DFT results

the Ti3S4 (0001) surface (No. 176) (8.4-Å-thick slab) was studied in GGA-PBE, where its WF equals 4.46 eV.
EuB6 (No. 221) was studied in GGA-PBEsol, where its V/N equals 10.0 Å^3/atom. Experimentally, EuB6 (Pm-3m) has a volume of 10.51 Å³/atom (diffraction).
Y2TiNiO6 (No. 14) was studied in HSE, where its max. atomic spin moment ms equals 1.709 μB.
the GaAl2 (001) surface (No. 139) (17.6-Å-thick slab) was studied in GGA-PBE, where its average nearest-neighbour interatomic distance equals 2.868 Å, its z_max − z_min of the slab's atomic positions equals 16.05 Å and its separation of the closest pair of atoms equals 2.820 Å.